A sheet of boron nitride (BN) (both in-plane lattice constants changed by +1.5%) was studied in HSE06@PBE, where its calculated direct gap Eg,dir equals 6.011 eV.
Within HSE06, TiSi₂O₆ [C222] (+4.5% [001]/[100] shear strain) is found to have a calculated direct gap Eg,dir of 5.894 eV.
rocksalt carborundum (+1.2% [111] uniaxial strain) was studied in GFN1-xTB (tight binding), where its calculated direct gap Eg,dir equals 5.743 eV. Experimentally, unstrained SiC (3C, F-43m) has a smallest direct gap of 6.0 eV (298 K).
Rb₂SnBr₃I₃ [Fmm2] (with the lattice vectors of Cs₂SnBr₃I₃) was studied in HSEsol, where its calculated direct gap Eg,dir equals 1.324 eV.
beta-trisilicon tetranitride (P63/m starting geometry) was studied in PBE+D3, where its calculated direct gap Eg,dir equals 4.516 eV. Experiment gives Si3N4 (Fd-3m) a band gap of 5.05 eV.
Within HSE06@PBE, La₂YAl₃O₉ [P4/mmm] is found to have a calculated direct gap Eg,dir of 5.338 eV.
InLiZnS₂ [I-4m2] was studied in HSE06@PBE, where its calculated direct gap Eg,dir equals 2.116 eV.
KLaHf₂O₆ [P4/mmm] was studied in PBE, where its calculated direct gap Eg,dir equals 3.636 eV.
A sheet of tungsten telluride (WTe₂) was studied in HSE06, where its calculated direct gap Eg,dir equals 1.671 eV.
Within PBEsol, Cs₂Pb₂Cl₃Br₃ [Cm] (+1.6% biaxial (100) strain at constant perpendicular cell length) is found to have a calculated direct gap Eg,dir of 1.760 eV. Measurements on unstrained CsPbBr1.5Cl1.5 (alloy, Pnma) find a band gap of 2.72 eV.
Within PBE0@PBE, InGaPAs [Pmm2] is found to have a calculated direct gap Eg,dir of 1.615 eV.
Within HSE06, InGa₅Al₂N₈ [P-42m] is found to have a calculated direct gap Eg,dir of 3.063 eV.
Within HSE06@PBE, Cd₄Mg₃ZnTe₈ [I-4m2] (pressurized to 1 GPa) is found to have a calculated direct gap Eg,dir of 2.110 eV.
Al2PAs [Pm] (+0.8% uniaxial strain along [010]) was studied in PBE+D3, where its calculated direct gap Eg,dir equals 1.378 eV.
ordered Sc₀.₇₅In₀.₂₅N [C2/m] was studied in HSE06, where its calculated direct gap Eg,dir equals 2.485 eV.
tetragonal bismuthyl bromide [P4/nmm] (+2.4% (001) biaxial strain) was studied in LDA, where its calculated direct gap Eg,dir equals 1.966 eV. Measurements on unstrained BiOBr (P4/nmm) find a smallest direct gap of 3.0 eV (293 K, optical absorption).